DFT (r2SCAN) predicts that erbium orthoniobate [I4̄m2, No. 119] ((001) biaxial strain, ε = +2%) has a spin polarization P close to the Fermi level of -99.99 % and a maximum spin magnetic moment on a single atom of 2.935 Bohr magnetons. DFT-PBE predicts that Bi$_{2}$RuAlO$_{6}$ [P4/mmm] has a spin polarization P close to the Fermi level of -6.78 % and a maximum spin magnetic moment on a single atom of 0.390 Bohr magnetons. DFT-PBE predicts that BaCaMn2Bi4 [P4mm] (+2% biaxial strain in the (100) plane, other dimensions held) (remark: not the ground state) has a spin polarization P close to the Fermi level of -18.96 % and a maximum spin magnetic moment on a single atom of 3.909 Bohr magnetons. DFT-PBE predicts that Cs2NaCoF6 [Fm-3m] (-0.5% uniaxial strain along [111]) has a spin polarization P close to the Fermi level of -100 % and a maximum spin magnetic moment on a single atom of 3.009 Bohr magnetons. TPSS predicts that LaVO3 [Pm-3m] (remark: not the ground state; doubtful) has a spin polarization P close to the Fermi level of 88.40 % and a maximum spin magnetic moment on a single atom of 1.653 Bohr magnetons. When LaVO3 (distorted perovskite, Pnma) is measured, the ordered moment is 1.3 μB (for V, neutron scattering). DFT-PBE predicts that ScFe$_{3}$Mn$_{3}$Sn$_{6}$ [P6mm] (biaxially strained by +1.5% in the (0001) plane, cell otherwise fixed) has a spin polarization P close to the Fermi level of -27.48 %, a maximum spin magnetic moment on a single atom of 2.585 Bohr magnetons, an energy difference ΔE with respect to the unstrained lattice of 5.081 meV atom⁻¹ and a direction-averaged in-plane stress σ$_{ip}$ (positive for tension) of 3.519 GPa. PBE+D3(BJ) gives HfMoSe₄ [P2/m] (constrained to the HfVSe₄ lattice) a spin polarization P close to the Fermi level of -3.09 % and a maximum spin magnetic moment on a single atom of 0.281 Bohr magnetons. DFT-PBEsol predicts that Cr$_{3}$Hf$_{2}$ZrN$_{6}$ [Amm2] (4 GPa) has a spin polarization P close to the Fermi level of 9.65 % and a maximum spin magnetic moment on a single atom of 2.442 Bohr magnetons. DFT (r2SCAN) gives HfTaTi$_{2}$O$_{8}$ [Pmmm] a spin polarization P close to the Fermi level of 52.77 % and a maximum spin magnetic moment on a single atom of 0.482 Bohr magnetons. DFT-PBEsol predicts that SrCoNO$_{2}$ [P4/mmm] (+0.8% [110] uniaxial strain) (remark: doubtful) has a spin polarization P close to the Fermi level of -38.62 % and a maximum spin magnetic moment on a single atom of 0.378 Bohr magnetons. DFT-PBEsol gives Mg$_{4}$OsN$_{4}$ [P$\bar{4}$3m] a spin polarization P close to the Fermi level of -17.44 % and a maximum spin magnetic moment on a single atom of 0.656 Bohr magnetons. r2SCAN+rVV10 predicts that Sr$_{2}$ZrRuO$_{6}$ [I4/m] (-1.5% (001) biaxial strain) has a spin polarization P close to the Fermi level of -100 % and a maximum spin magnetic moment on a single atom of 1.457 Bohr magnetons.